1. monoclinic Li2CO3 (#5): r2SCAN+rVV10 average volume per atom 10 Å^3/atom; vs observed: Li2CO3 (C2/c): volume 9.88 Å³/atom (diffraction)
2. YOCl (Pmmn): r2SCAN+D4 average volume per atom 22 Å^3/atom; vs observed: YOCl (P4/nmm): volume 16.75 Å³/atom (diffraction)
3. CdI2-type HfS2: r2SCAN+D4 average volume per atom 23 Å^3/atom
4. orthorhombic LiEuSb (#62): r2SCAN+rVV10 average volume per atom 26 Å^3/atom
5. triclinic Be4Cl3F5 (#1): DFT-r2SCAN average volume per atom 16 Å^3/atom
6. rhombohedral K3Sc4S8 (#166): DFT-r2SCAN average volume per atom 24 Å^3/atom
7. tetragonal Cs2Ba(O2)2 (#122): DFT-r2SCAN average volume per atom 23 Å^3/atom
8. rhombohedral LiHfSe2 (#166): DFT-r2SCAN average volume per atom 20 Å^3/atom
9. GdVN2S (Cmcm): DFT-PBE average volume per atom 14 Å^3/atom
10. triclinic CdAsO2Cl (#1): HSE06+D3 average volume per atom 18 Å^3/atom
11. tetragonal Cs9Cr5O12Cl12 (#87): r2SCAN+U average volume per atom 29 Å^3/atom
12. Ni3SnSiP (Cmc21): DFT-r2SCAN average volume per atom 14 Å^3/atom
13. orthorhombic Cr3O8 (#58): r2SCAN+U average volume per atom 14 Å^3/atom
14. orthorhombic BiOBr (#62): DFT-r2SCAN average volume per atom 22 Å^3/atom; vs observed: BiOBr (P4/nmm): volume 20.64 Å³/atom (diffraction)
15. NaHfI5 (C2/m): DFT-r2SCAN average volume per atom 42 Å^3/atom
16. chalcopyrite Ga2AsP (I-42d): DFT-HSE06 average volume per atom 22 Å^3/atom
17. monoclinic FeVF8 (#4): r2SCAN+rVV10 average volume per atom 13 Å^3/atom
18. cubic Laves phase HfMo2: DFT-PBE average volume per atom 18 Å^3/atom; vs observed: volume 17.90 Å³/atom (diffraction)
19. cubic Pt3Al (#221): DFT-PBE average volume per atom 15 Å^3/atom
20. monoclinic Li4Sr3Ti2N6 (#12): DFT-r2SCAN average volume per atom 14 Å^3/atom
21. cubic Ti2OsSi (#216): DFT-PBE average volume per atom 14 Å^3/atom
22. tetragonal RbScCrF6 (#99): r2SCAN+U average volume per atom 16 Å^3/atom
23. alpha-CoI2 (P-3m1): r2SCAN+rVV10 average volume per atom 31 Å^3/atom
24. hexagonal Sc2CrBe3 (#194): DFT-r2SCAN average volume per atom 14 Å^3/atom
25. tetragonal ThSb2 (#129): r2SCAN+rVV10 average volume per atom 29 Å^3/atom; vs observed: volume 28.97 Å³/atom (diffraction)
26. tetragonal Ba2AgUO6 (#139): r2SCAN+U average volume per atom 16 Å^3/atom
27. KTa2Se6 (Immm): r2SCAN+rVV10 average volume per atom 23 Å^3/atom
28. cubic LiCu3I4 (#215): r2SCAN+rVV10 average volume per atom 28 Å^3/atom
29. cubic Li6PdSn (#225): DFT-r2SCAN average volume per atom 17 Å^3/atom
30. tetragonal Rb2Cu3S3 (#129), nonmagnetic calculation: DFT-r2SCAN average volume per atom 21 Å^3/atom
31. triclinic BaLaNiTcO6 (#1): r2SCAN+U average volume per atom 13 Å^3/atom
32. vacancy-ordered double perovskite Rb2PtBr6 (#225): r2SCAN+rVV10 average volume per atom 31 Å^3/atom